Simulation summary

cubic Cr₂Ir in Fd3̄m by LDA → volume 11.8 A^3/atom
tetragonal Ta₂AuMg in P4/mmm by r²SCAN → volume 18.0 A^3/atom
monoclinic lead tetrachloride in C2/c, at 1.5 GPa by LDA+SOC → volume 24.6 A^3/atom; vs measured: PbCl4 (C2/c) at ambient pressure: volume 30.40 Å³/atom (150 K, diffraction)
rhombohedral ordered Cs₀.₅RbNa₁.₅Sb in R3̄m by PBEsol+D3(BJ) → volume 38.4 A^3/atom
GaAlN2 in Pmn21, -3% biaxial strain in the (001) plane by PBEsol → volume 10.4 A^3/atom
Lu2C3N6 in R-3c by MS-PBEl (remark: doubtful: the cell isn't fully relaxed) → volume 15.6 A^3/atom; vs measured: volume 15.13 Å³/atom (293 K, diffraction)
monoclinic BePbSn₂Te₄ in P2/m by r²SCAN → volume 30.0 A^3/atom
tetragonal Cu₄Si in I4̄2m by LDA → volume 12.6 A^3/atom